Computed values

1. GeSi$_{5}$N$_{8}$ in Pm, #6, +1% equibiaxial strain in (001): HSE06@PBE calculated minimum direct band gap 5.699 eV
2. t-Se, +1% equibiaxial strain in (0001): r²SCAN+D3(BJ) calculated minimum direct band gap 1.400 eV; vs experimental value: unstrained Se (P3221): smallest direct gap = 1.95 eV (at an unstated temperature)